ordered Mg0.5Zn0.5Al2O4 (F-43m); revPBE+D3 (remark: doubtful); hole effective mass mh* harmonically averaged over directions 1.062 m_e
2H-WSSe, 2D sheet, 1-layer; DFT (LDA) (remark: doubtful); IP 5.3 eV
tetraindium tritelluride (In4Te3) (R-3m); r2SCAN+rVV10 (remark: doubtful); density of states N(E) averaged over approximately EF ± 0.4 eV 0.416 states/eV per atom
Ba2ZrSnO6 (Fm-3m); SCAN (remark: doubtful); hole effective mass mh* harmonically averaged over directions 1.227 m_e
(11-20) Nb2CN surface (R-3m), film thickness 6.3 Å; DFT (PBE); surface energy γ 2.6 J m-2
SnSi4CGe4 (Imm2); PET-OMAD-S (machine-learned potential); bulk elastic modulus 85 GPa
(11-20) ordered IrPdGe0.5Si0.5 surface (P3m1), film thickness 8.2 Å; DFT (PBE); density of states N(E) averaged over approximately EF ± 0.2 eV 0.671 states/eV per atom
Pd5Cu2 (C2/m), (100) surface, 5.5 Å film; DFT (PBE); WF 4.9 eV
(100) AgCuNiSn surface (Pmn2_1), film thickness 8.9 Å; DFT (LDA) (remark: doubtful: it includes the strain energy of another functional's geometry); surface energy γ 1.3 J m-2
wurtzite InN (P63mc), (10-10) surface, 12.4 Å film; DFT (r2SCAN); EA 4.9 eV; vs experimental value: InN (P63mc): electron affinity = 5.8 eV (approximate value)
FeAsS (P21/c), (100) surface, 10.4 Å film; DFT (PBE) (remark: doubtful); EA 4.7 eV
BiSbSe2Te (C2/m), 2D sheet, 1-layer; vdW-DF-cx (remark: doubtful: it includes the strain energy of another functional's geometry); formation energy -0.2 eV/atom
ordered InP0.25As0.25Sb0.5 (Pmm2), neutral antimony monovacancy (site 2 of 2), 32-atom simulation cell; DFT (PBEsol) (remark: doubtful); total magnetization of the cell 0.334 Bohr magnetons; maximum site-projected spin moment 0.032 Bohr magnetons
Y4Ge3 (I-43d), As substituting for Ge, 8.33% As; DFT (r2SCAN); cell parameter a 8.832 Å; average distance from the dopant site to its 8 nearest neighbors 3.077 Å; relative variation of the volume per atom -0.422 %
Au3In2Sb (C2/m); DFT (PBEsol); shortest interatomic contact 2.820 Å
bismuth tellurochloride (BiTeCl) (P6_3mc), substitutional oxygen on the chlorine site, substituted fraction x = 1/8; PBE0; theoretical largest eigenvalue gap in the neighborhood of the Fermi level 1.152 eV; theoretical energy separation between the highest filled and lowest empty states 0.920 eV; total magnetization of the cell 1 Bohr magnetons; maximum site-projected spin moment 0.389 Bohr magnetons; vs experimental value: undoped BiTeCl (polar hexagonal layered, P63mc): band gap = 0.7 eV (optical spectroscopy)